{"formula": "orthorhombic Ga3AgCa", "sg": "No. 42", "xc": "PET-MAD-S 1.6 (machine-learned potential)", "volume [Å³ per atom]": 20.1}
{"formula": "monoclinic Zr2Lu2O7 (110)", "sg": "No. 12", "case": "d_slab = 10.9 Å", "xc": "r2SCAN+D3(BJ)-ATM", "surface energy [J/m²]": 1.41}
{"formula": "PbSiGe2", "sg": "Amm2", "xc": "WC", "density of states within about 0.4 eV of the Fermi level [states/eV per atom]": 0.115}
{"formula": "monoclinic MoSi2O6 (001)", "sg": "No. 15", "case": "d_slab = 9.7 Å", "xc": "r2SCAN", "calculated band gap [eV]": 0.39}
{"formula": "tetragonal Ga6NiCa", "sg": "No. 123", "xc": "r2SCAN+SOC", "density of states within about 0.4 eV of the Fermi level [states/eV per atom]": 0.259}
{"formula": "Cs5Na3Te8", "sg": "Cm", "xc": "vdW-DF-cx", "remark": "doubtful: it includes the strain energy of another functional's geometry", "energy of mixing from NaTe and CsTe in the Pbam structure [meV/atom]": 29.87}
{"formula": "YRuIrB2", "sg": "I-4m2", "case": "Ag substituting for Ru, 1 in 5", "xc": "PBEsol", "substitution energy [eV]": 1.87}
{"formula": "Pd2Ni2AgIn5", "sg": "P3m1", "xc": "PBEsol", "bulk modulus [GPa]": 112}
{"formula": "rhombohedral Ni2CoTi2Si10", "sg": "No. 166", "case": "neutral titanium-on-silicon antisite (next to 1 Ni, 3 Si and 3 Ti), 45 atoms per supercell, pure elements as reference", "xc": "HSE06", "remark": "doubtful: it includes the strain energy of another functional's geometry", "defect formation energy [eV]": 1.12}
{"formula": "trigonal Co6HfGe4Si2", "sg": "No. 149", "case": "gallium incorporated on the germanium sublattice (site 1 of 3), on 1 of 12 sublattice sites", "xc": "OFR2", "remark": "doubtful: it includes the strain energy of another functional's geometry", "substitution energy [eV]": -0.18}
{"formula": "NbCoTe2", "sg": "Cmce", "xc": "HISS", "calculated band gap [eV]": 0.00}
{"formula": "orthorhombic Ag2CaTeSe4", "sg": "No. 74", "case": "neutral tellurium-on-calcium antisite, 32 atoms per supercell, pure elements as reference", "xc": "r2SCAN", "defect formation energy [eV]": 4.37}
{"formula": "Zn2SSe", "sg": "Pm", "case": "N substituting for Se (site 2 of 4), 1 in 8", "xc": "r2SCAN", "lattice constant a [Å]": 6.663, "lattice constant b [Å]": 3.838, "lattice constant c [Å]": 12.68, "mean distance from the doped site to its 4 nearest neighbours [Å]": 1.969, "change in volume per atom [%]": -4.030}
{"formula": "YNbAsO", "sg": "P4/nmm", "xc": "PBEsol", "energy of formation [eV per atom]": -1.96}
{"formula": "orthorhombic NiNaO2 (100)", "sg": "No. 59", "case": "d_slab = 5.6 Å", "xc": "r2SCAN+rVV10", "surface energy [J/m²]": 2.15}
{"formula": "monoclinic ordered GaAs0.5Sb0.5", "sg": "No. 8", "xc": "HSE06", "calculated widest gap near the Fermi level [eV]": 0.761, "calculated gap between filled and empty levels [eV]": 0.761, "observed": "GaAs0.5Sb0.5 (alloy, F-43m): band gap = 0.81 eV"}
{"formula": "monoclinic Al2CuY", "sg": "No. 12", "case": "neutral oxygen in an interstitial position, cell size N_atoms = 36", "xc": "r2SCAN", "largest shift of a host atom [Å]": 0.224}
{"formula": "monoclinic ordered AgAlS0.5Te1.5", "sg": "No. 5", "xc": "HSE06", "volume [Å³ per atom]": 28.2}
{"formula": "rhombohedral MgCN2 (11-20)", "sg": "No. 166", "case": "d_slab = 6.5 Å", "xc": "LDA", "ionization potential [eV]": 5.93}
{"formula": "tetragonal Ni2PtFe (100)", "sg": "No. 119", "case": "d_slab = 7.3 Å", "xc": "mTASK", "work function [eV]": 4.21}
{"formula": "rhombohedral AlScYLaO6", "sg": "No. 146", "xc": "SevenNet-l3i5+D3(BJ) (machine-learned potential)", "bulk modulus [GPa]": 148}
{"formula": "orthorhombic SnSrO3", "sg": "No. 62", "case": "silver incorporated on the strontium sublattice, on 1 of 8 sublattice sites", "xc": "HSE06", "calculated widest gap near the Fermi level [eV]": 1.965, "calculated gap between filled and empty levels [eV]": 1.329, "net spin moment of the cell [μB]": 1, "largest spin moment on one atom [μB]": 0.409, "observed": "undoped SnSrO3 (Pnma): band gap = 4.1 eV"}
{"formula": "orthorhombic TiHf2N (010)", "sg": "No. 71", "case": "d_slab = 10.2 Å", "xc": "HSE12s", "work function [eV]": 3.37}
{"formula": "tetragonal InMnTi2", "sg": "No. 123", "case": "zinc incorporated on the indium sublattice, on 1 of 8 sublattice sites", "xc": "r2SCAN+SOC", "density of states within about 0.4 eV of the Fermi level [states/eV per atom]": 0.512}
{"formula": "rhombohedral Pb2HgSr4 (11-20)", "sg": "No. 166", "case": "d_slab = 8.5 Å", "xc": "HSE12", "calculated smallest direct gap [eV]": 0.247}
{"formula": "rhombohedral WMn3O6", "sg": "No. 148", "case": "tantalum incorporated on the tungsten sublattice (site 1 of 2), on 1 of 4 sublattice sites", "xc": "AK13", "remark": "not the ground state", "net spin moment of the cell [μB]": 59, "largest spin moment on one atom [μB]": 4.553}
{"formula": "tetragonal Nb3Si2 (100)", "sg": "No. 127", "case": "d_slab = 10.1 Å", "xc": "PBEsol", "surface energy [J/m²]": 2.71}
{"formula": "rhombohedral Mn3CrMg2S8", "sg": "No. 166", "xc": "PBEsol", "lattice constant a [Å]": 6.965, "lattice constant c [Å]": 17.31}
{"formula": "monoclinic InScS3", "sg": "No. 11", "xc": "r2SCAN+D3(BJ)", "energy of formation [eV per atom]": -1.50}
{"formula": "orthorhombic CoZrGe (010)", "sg": "No. 62", "case": "d_slab = 5.8 Å", "xc": "r2SCAN", "mean distance to the nearest neighbour [Å]": 2.479, "distance between the film's outermost nuclei [Å]": 4.270, "shortest distance between two atoms [Å]": 2.355}
{"formula": "orthorhombic CdSiSbAs", "sg": "No. 24", "xc": "PET-OMat-S+D3(BJ) (machine-learned potential)", "energy of formation [eV per atom]": 0.07}
{"formula": "hexagonal AlCrHfC", "sg": "No. 187", "case": "neutral hafnium monovacancy, cell size N_atoms = 32", "xc": "r2SCAN", "density of states within about 0.4 eV of the Fermi level [states/eV per atom]": 0.471, "spin polarisation near the Fermi level [%]": 14.10, "net spin moment of the cell [μB]": 14.1, "largest spin moment on one atom [μB]": 2.108}